Simulation summary

[PBE+D3(BJ)] epsilon-Cu3Sn (Pmmn), -1% uniaxial strain along [001]: calculated band gap = 0.0 eV [experiment: unstrained Cu3Sn (phase not stated): band gap 0 eV (a metal, no gap)]
[GGA-PBEsol] hexagonal HfMo2N3 (P6_3/mmc), (11-20) plane strained biaxially by +2%: volume per atom = 11 Å^3/atom
[GGA-PBE] tetragonal perovskite PTO, +3% uniaxial strain parallel to [110]: lattice parameter a = 3.905 Å, unit cell dimension c = 4.582 Å, density ρ = 7.205 g/cm³, average nearest-neighbour interatomic distance = 2.001 Å, shortest Ti nearest-neighbour distance = 1.745 Å, maximum distance from Ti to its first-shell neighbors = 1.745 Å [experiment: unstrained PbTiO3 (P4mm): a = 3.896 Å (perovskite cell, c/a 1.063); unstrained PbTiO3 (tetragonal perovskite, P4mm): density 7.97 g/cm³]
[GGA-PBE] tetragonal ZrGeO4 (zirconium germanate) (P-4m2): density ρ = 5.761 g/cm³, lattice parameter a = 3.460 Å, unit cell dimension c = 5.487 Å
[DFT-LDA] tetragonal Mn2AuAl (P4/mmm), constrained to the Mn2AuZn lattice: density of states N(E) averaged over approximately EF ± 0.4 eV = 0.707 states/eV per atom, largest local spin magnetic moment μ_spin = 3.043 μ_B
[GGA-PBEsol] monoclinic Fe2MnNiB4 (Pm): ΔHf = -0.4 eV atom⁻¹
[GFN1-xTB (tight binding)] trigonal ordered In0.5Ga0.5P (P3m1), (0001) plane strained biaxially by +3%: volume per atom = 25 Å^3/atom
[r²SCAN] cotunnite-type calcium hydride, (010) plane strained biaxially by -2.4% (remark: doubtful): directionally averaged hole effective mass (harmonic mean) = 2.119 m0
[GGA-PBE] monoclinic GeSi11 (Cm): directionally averaged hole effective mass (harmonic mean) = 0.207 m0, G_VRH = 61.00 GPa, Young's modulus (Voigt–Reuss–Hill average) = 148.1 GPa, isotropic Poisson ratio (VRH) = 0.214, Vickers hardness (empirical model) = 9.211 GPa
[MACE-MPA-0 (machine-learned potential)] tetragonal Pb2HfTiO6 (P4/mmm) (remark: without LO-TO splitting): highest-frequency Γ mode without LO–TO splitting = 718 cm⁻¹
[optB86b-vdW] trigonal Sb2PI (P3m1), under 6 GPa: calculated band gap = 0.0 eV
[MS2] zinc-blende CdS (F-43m), +2% uniaxial strain along [111]: E(ε) − E(0) = 1.762 meV per atom, uniaxial stress (tension positive) = 1.308 GPa
[PET-OMat-S (machine-learned potential)] TaTiSi (P3212): bulk modulus = 165 GPa
[GGA-PBE] triclinic RbAgIn2Br8 (P-1), under 4 GPa: volume per atom = 29 Å^3/atom
[SCAN] monoclinic InB2N2Sb (Cm): density of states N(E) averaged over approximately EF ± 0.4 eV = 0.125 states/eV per atom
[r2SCAN+D3(BJ)-ATM] tetragonal K3TaO8 (I-42m), (001) plane strained biaxially by -1.5%: lowest zone-centre optic mode frequency (negative when imaginary) = 45.92 cm⁻¹, direction-averaged optical dielectric constant = 2.653, directionally averaged long-wavelength refractive index = 1.629, signed birefringence (nε − nω) = 0.024
[GGA-PBE] galena (PbS) (Fm-3m), -1.5% biaxial strain in the (001) plane: E(ε) − E(0) = 5.978 meV per atom, mean in-plane stress (negative in compression) = -2.321 GPa
[r²SCAN] monoclinic Cd3SiGe2N6 (C2/m): effective mass of electrons = 0.15 m0
[r2SCAN+rVV10] monoclinic ordered MoS0.75Te1.25 (Cm), -1.5% uniaxial strain parallel to [100]: volume per atom = 22 Å^3/atom
[GGA-PBEsol] tetragonal YAlN2 (P-4m2) (remark: without LO-TO splitting): highest-frequency Γ mode without LO–TO splitting = 608 cm⁻¹
[vdW-DF-cx] trigonal ordered Sn0.25Ge0.75 (P3m1), (11-20) plane strained biaxially by +0.5%: density of states N(E) averaged over approximately EF ± 0.2 eV = 0.071 states/eV per atom, E(ε) − E(0) = 0.520 meV per atom, mean in-plane stress (negative in compression) = 0.600 GPa
[GFN1-xTB (tight binding)] hexagonal WMoS2Se2 (P-6m2): effective mass of electrons = 0.59 m0
[SCAN] tetragonal MgLaAlO4 (I4mm): volume per atom = 12 Å^3/atom
[AM05] LaCuOSe (P4/nmm), -1.5% biaxial strain in the (110) plane: calculated band gap = 1.6 eV [experiment: unstrained LaCuOSe (P4/nmm): band gap 2.82 eV]